Calculated properties

r2SCAN gives SrPb3O4 in Pm an electron band mass of 0.35 m_e. HSE06 predicts that ZrZnIn$_{2}$ in P4/mmm, #123 has a formation energy of -0.35 eV per atom. r2SCAN predicts that SrTe in P6$_{3}$/mmc, #194 (uniaxial [11$\bar{2}$0] strain of +2.4%) has a strain energy of 2.900 meV/atom and a longitudinal stress in uniaxial tension (+) or compression (−) of 1.034 GPa. PBEsol predicts that Mg$_{4}$Hg$_{2}$Se$_{4}$TeS in Cm, #8 has a calculated E$_{g}$ of 0.58 eV. r2SCAN+rVV10 predicts that WVTe$_{4}$ in R3m, #160 (in the unit cell of WMoTe$_{4}$) has an average nearest-neighbor distance of 2.708 angstrom and an average of the 6 shortest interatomic distances from the V site of 2.693 angstrom. SevenNet-0 (machine-learned potential) gives Ag7Sn in Fm-3m (+1.5% biaxial strain in the (111) plane) a strain energy of 2.038 meV/atom and a mean in-plane stress σ$_{∥}$ (positive = tensile) of 1.137 GPa. r2SCAN predicts that ZrS$_{2}$ in P6$_{3}$mc, #186 (uniaxial [11$\bar{2}$0] strain of +3%) has a calculated E$_{g}$ of 1.41 eV. Experimentally, unstrained ZrS2 (P-3m1) has a band gap of 1.82 eV. PET-OMat-S (machine-learned potential) predicts that Li$_{4}$ZnN$_{2}$ in R$\bar{3}$m, #166 has an elastic stiffness coefficient c$_{44}$ of 43.39 GPa, a Voigt-Reuss-Hill Poisson ratio ν$_{VRH}$ of 0.220, a longitudinal sound velocity v$_{l}$ (polycrystalline) of 6.844 km s⁻¹, a transverse elastic wave velocity in the polycrystal of 4.100 km s⁻¹ and a Debye temperature Θ$_{D}$ from the average sound velocity of 617.2 K. WC predicts that pyroxene-type BiGaO$_{3}$ has a calculated lowest direct bandgap of 1.933 eV. PBEsol predicts that SrAgI$_{6}$ in P$\bar{1}$, #2 has a crystallographic density D$_{x}$ of 4.665 g cm⁻³, an average nearest-neighbor distance of 2.863 angstrom, a lattice constant a of 4.848 angstrom, a cell parameter along the b axis of 8.184 angstrom, a cell length c of 8.680 angstrom and a mean shortest distance from I to any other atom of 2.809 angstrom. DD-r2SCANH predicts that BaHfN$_{2}$ in P4/nmm, #129 has a calculated lowest direct bandgap of 2.537 eV. In experiments on BaHfN2 (P4/nmm), the smallest direct gap is 2.18 eV (298 K, diffuse reflectance). r2SCAN gives RbAuC$_{2}$ in P4/mmm, #123 (uniaxial [001] strain of -3%) a cell volume per atom of 25.4 Å³/atom. r2SCAN predicts that YIn$_{3}$N$_{4}$ in P$\bar{4}$3m, #215 has an optical birefringence (extraordinary minus ordinary) of 0.000. SevenNet-0 (machine-learned potential) predicts that Cs$_{3}$OI in Pm$\bar{3}$m, #221 has a longitudinal sound velocity v$_{l}$ (polycrystalline) of 2.331 km s⁻¹, a transverse elastic wave velocity in the polycrystal of 1.286 km s⁻¹ and a Debye temperature Θ$_{D}$ from the average sound velocity of 123.1 K. r2SCAN predicts that Nb$_{2}$VAu in Ama2, #40 has a net magnetization of 0.34 μB/atom. r2SCAN gives Sc$_{2}$InN$_{3}$ in Cmcm, #63 a calculated lowest direct bandgap of 1.312 eV. PET-OMat-S (machine-learned potential) gives BaCaAgAuBi$_{2}$ in C2/m, #12 a G$_{H}$ of 19.71 GPa, a VRH Young's modulus of 50.36 GPa, a highest zone-center phonon frequency of the computed cell of 163.4 1/cm, a mixing enthalpy with respect to P$\bar{3}$m1 BaCaAu$_{2}$Bi$_{2}$ and P$\bar{3}$m1 BaCaAg$_{2}$Bi$_{2}$ of 2.670 meV/atom, a Voigt-Reuss-Hill Poisson ratio ν$_{VRH}$ of 0.278 and a longitudinal sound velocity v$_{l}$ (polycrystalline) of 2.795 km s⁻¹. PBEsol gives Mo$_{2}$Si in P$\bar{3}$1m, #162 a crystallographic density D$_{x}$ of 7.050 g cm⁻³, an average nearest-neighbor distance of 2.400 angstrom, a lattice constant a of 5.770 angstrom, a cell length c of 5.392 angstrom and an average of the 6 shortest interatomic distances from the Si site of 2.462 angstrom. BEEF-vdW gives Hg$_{2}$Zn$_{2}$Se$_{3}$Te in Cm, #8 ((001) in-plane biaxial strain of +2.4%) a lowest zone-centre optic mode frequency (negative when imaginary) of 22.35 1/cm. HSE06 predicts that Pd4InGaAl4 in C2/m (-2% uniaxial strain along [001]) has a cell volume per atom of 16.6 Å³/atom. r2SCAN gives AlCl6Cs2Na in Fm-3m a lattice constant a of 10.27 angstrom, a crystallographic density D$_{x}$ of 3.242 g cm⁻³ and an average nearest-neighbor distance of 2.647 angstrom. optB88-vdW gives BaZnBiBr in R$\bar{3}$m, #166 a formation energy of -1.18 eV per atom. PET-MAD-S 1.6 (machine-learned potential) predicts that CsRbSe in F$\bar{4}$3m, #216 (remark: without LO-TO splitting) has a maximum zone-center phonon frequency (no LO-TO splitting) of 94 1/cm. LDA gives Hg$_{4}$SSe$_{3}$ in P$\bar{4}$m2, #115 (remark: doubtful: it includes the strain energy of another functional's geometry) a formation energy of -0.20 eV per atom. SevenNet-0 (machine-learned potential) gives Zr2N2Te in P63/mmc a bulk modulus K of 126 GPa. MGGAC predicts that LiCu$_{3}$O$_{2}$ in P2, #3 (remark: doubtful) has a hole conductivity effective mass (directional harmonic mean) of 0.664 m_e. SOGGA11-X predicts that MgSc$_{2}$SeS$_{2}$Te in P1, #1 has a calculated E$_{g}$ of 4.23 eV. PBEsol gives Mn2Al2Ge in P-3m1 a lowest zone-centre optic mode frequency (negative when imaginary) of 49.52 1/cm. MACE-MPA-0+D3(BJ) (machine-learned potential) gives delafossite YCuO$_{2}$ in R$\bar{3}$m, #166 a cell volume per atom of 15.6 Å³/atom. PBEsol gives NaZnCl$_{3}$ in R$\bar{3}$, #148 a cell volume per atom of 21.8 Å³/atom. r2SCAN+D3(BJ) gives β-As2Te3 in R-3m (-1.5% uniaxial strain along [0001]) (remark: without LO-TO splitting) a maximum zone-center phonon frequency (no LO-TO splitting) of 205 1/cm. Measurements on unstrained As2Te3 (R-3m) find a highest zone-centre phonon of 198.3 cm⁻¹ (powder, 295 K, Raman scattering). HSE06+BSE gives GaSCl in P2$_{1}$/m, #11 (in the unit cell of AlSCl) a lowest direct exciton binding energy of 1.008 eV, an energy of the lowest optically active exciton of 3.583 eV and a refractive index n at 589 nm with electron-hole interaction of 2.092.